MoRh2Cu in I4/mmm, (100) surface, 5.8 Å film by BEEF-vdW -> density of states within about 0.2 eV of the Fermi level 1.170 states/eV per atom
YLuNb2O8 in P2, neutral oxygen vacancy (site 4 of 4), supercell of 24 atoms by B1WC -> theoretical widest gap near the Fermi level 3.033 eV, theoretical gap between filled and empty levels 1.666 eV
In3Ga3STe5 in Cm, free-standing 2D crystal, number of layers: 2 by rVV10 (remark: doubtful) -> electron affinity 4.33 eV
indium(I) tetraiodoindate(III) (InI2), (001)-oriented film, t ≈ 11 Å, outermost I atoms replaced with Cl by LDA -> electron affinity 4.30 eV
orthorhombic PtSi in Pnma by r²SCAN -> volume 15.1 Å³/atom; vs expt.: volume 14.95 Å³/atom (diffraction)
Zr4SnC2Sb in P-6m2, neutral interstitial hydrogen, 32-atom supercell, referenced to the pure elements by vdW-DF2 (remark: doubtful: it includes the strain energy of another functional's geometry) -> formation energy 0.52 eV
Ba2Pd6SiP in R-3m, neutral native phosphorus interstitial, 30-atom supercell, referenced to the pure elements by r²SCAN-L (remark: doubtful: it includes the strain energy of another functional's geometry) -> formation energy 0.64 eV
wolframite-type zinc tungsten oxide, sulfur substitutional on oxygen (2-fold site), 1-in-16 replacement by GGA-PBEsol -> theoretical widest gap near the Fermi level 2.454 eV, theoretical gap between filled and empty levels 2.454 eV
2H-NbSe2 in P63/mmc, Hf substituting for Nb, 1 in 8 by N12 (remark: doubtful: the cells may differ in a second way, such as a distortion that only some of them made, so their differences needn't come from the stated change) -> density of states within about 0.4 eV of the Fermi level 0.669 states/eV per atom
InAl5 in P4/mmm, (110) surface, 10.4 Å slab by r²SCAN -> mean distance to the nearest neighbour 2.847 Å, distance between the film's outermost nuclei 9.703 Å, shortest distance between two atoms 2.797 Å
Mn2ZrCSi in Cmcm by r²SCAN -> density of states within about 0.4 eV of the Fermi level 0.543 states/eV per atom, spin polarisation near the Fermi level 6.03 %, largest spin moment on one atom 1.580 μB
GdCu2Si2 in I4/mmm, (100) surface, 4.0 Å film by r²SCAN (remark: doubtful) -> density of states within about 0.2 eV of the Fermi level 0.378 states/eV per atom